With HSE, we obtain for the yttrium palladium arsenide YPd<sub>2</sub>As<sub>2</sub> (No. 164) an average volume per atom of 19 A^3/atom.

Calculations on rocksalt tantalum(IV) carbide (No. 225) with r²SCAN yield an average volume per atom of 11 A^3/atom. In experiments on it, the volume is 11.04 Å³/atom (diffraction).

With PET-OMAD-S (machine-learned potential), we obtain for HfZrZnGa (I-4m2) an average volume per atom of 18 A^3/atom.

With r²SCAN+rVV10, we obtain for W2Se3Te (P3m1) an average volume per atom of 22 A^3/atom.

With SevenNet-l3i5 (machine-learned potential), we obtain for the Pd-Mn compound Pd<sub>5</sub>Mn (No. 65) an average volume per atom of 15 A^3/atom.

Calculations on In4As2NP (Cm) (at 0.5 GPa) with GGA-PBEsol yield an average volume per atom of 24 A^3/atom.

With GGA-PBEsol, we obtain for Ga<sub>7</sub>P<sub>3</sub>Bi<sub>3</sub>Sb (No. 160) an average volume per atom of 26 A^3/atom.

Calculations on CGe<sub>12</sub>Si<sub>3</sub> (No. 156) with HSE yield an average volume per atom of 21 A^3/atom.

With Stillinger-Weber (force field), we obtain for CdHgS2 (I-42d) (+1% biaxial strain in the (100) plane) an average volume per atom of 25 A^3/atom.

With MACE-MPA-0 (machine-learned potential), we obtain for the Ba-Ni-Zn compound BaNiZn (No. 194) an average volume per atom of 25 A^3/atom.

With HISS, we obtain for Ga<sub>4</sub>AlAs<sub>3</sub>Sb<sub>2</sub> (No. 160) ((10-10) in-plane biaxial strain of +1.2%) an average volume per atom of 25 A^3/atom.

Calculations on Cd<sub>5</sub>ZnS<sub>4</sub>Se<sub>2</sub> (No. 8) with PET-OMat-S (machine-learned potential) yield an average volume per atom of 26 A^3/atom.

Calculations on the magnesium zinc oxide MgZnO<sub>2</sub> (No. 123) (+0.5% strain applied along the [110] axis) with PET-OMAD-S (machine-learned potential) yield an average volume per atom of 10 A^3/atom.

Calculations on BaAl2ZrO6 (P-3m1) with MACE-MPA-0 (machine-learned potential) yield an average volume per atom of 13 A^3/atom.

Calculations on the Ti-W-Rh compound Ti<sub>2</sub>WRh<sub>3</sub> (No. 123) with HSEsol yield an average volume per atom of 14 A^3/atom.

With SevenNet-l3i5 (machine-learned potential), we obtain for the rubidium chromium sulfide RbCrS<sub>2</sub> (No. 160) ((10-10) in-plane biaxial strain of -2%) an average volume per atom of 21 A^3/atom.

Calculations on Ca<sub>3</sub>GaAsO<sub>3</sub> (No. 194) with BLYP yield an average volume per atom of 22 A^3/atom.

Calculations on stannite copper cadmium germanium selenide (+1.6% strain applied along the [100] axis) with BEEF-vdW yield an average volume per atom of 25 A^3/atom.

With EAM (force field), we obtain for the Pt-Au compound PtAu<sub>5</sub> (No. 65) an average volume per atom of 17 A^3/atom.

With SevenNet-l3i5 (machine-learned potential), we obtain for the lanthanum antimonide La<sub>2</sub>Sb (No. 129) an average volume per atom of 33 A^3/atom. When La2Sb (I4/mmm) is measured, the volume is 32.32 Å³/atom (diffraction).

With r²SCAN, we obtain for 1T-palladium diselenide (-2% strain applied along the [0001] axis) an average volume per atom of 20 A^3/atom. In experiments on unstrained PdSe2 (Pbca), the volume is 21.20 Å³/atom (diffraction).

With GGA-PBEsol, we obtain for CdZn<sub>3</sub>STe<sub>3</sub> (No. 160) an average volume per atom of 27 A^3/atom.

Calculations on the copper tin telluride Cu<sub>2</sub>SnTe<sub>3</sub> (No. 44) ((010) in-plane biaxial strain of +2%) with HSE yield an average volume per atom of 30 A^3/atom.

With SevenNet-l3i5 (machine-learned potential), we obtain for the Sc-Ti-Ga compound Sc<sub>2</sub>TiGa (No. 123) an average volume per atom of 20 A^3/atom.

Calculations on the cesium potassium hydride Cs<sub>3</sub>KH<sub>4</sub> (No. 221) with DFT-LDA yield an average volume per atom of 27 A^3/atom.

Calculations on Ti6N (Cmmm) with GGA-PBEsol yield an average volume per atom of 15 A^3/atom.

With r²SCAN, we obtain for orthorhombic perovskite lanthanum scandium oxide ((001) in-plane biaxial strain of +0.8%) an average volume per atom of 13 A^3/atom. Experiment gives unstrained LaScO3 (Pnma) a volume of 13.31 Å³/atom (diffraction).

Calculations on NiSn4 (Fmmm) with GGA-PBEsol yield an average volume per atom of 23 A^3/atom.

With DFT-LDA, we obtain for Sn<sub>5</sub>Ge<sub>4</sub>C<sub>3</sub> (No. 8) an average volume per atom of 20 A^3/atom.

With MS-B86bl, we obtain for the niobium aluminum nitride Nb<sub>2</sub>AlN (No. 166) an average volume per atom of 14 A^3/atom.

Calculations on aluminium sulphide (No. 44) with DFT-LDA yield an average volume per atom of 20 A^3/atom.

With GGA-PBEsol, we obtain for the Nb-Pd-Ga compound Nb<sub>6</sub>PdGa (No. 200) an average volume per atom of 17 A^3/atom.